First-principles data

Measurements on LaVO4 (monoclinic monazite, P21/c) find a highest zone-centre phonon of 874.1 cm⁻¹ (powder, 300 K, Raman spectroscopy). DFT (PBEsol) predicts that tetragonal LaVO4 (I41/amd) (remark: without LO-TO splitting) has a top optical phonon of 870 cm-1.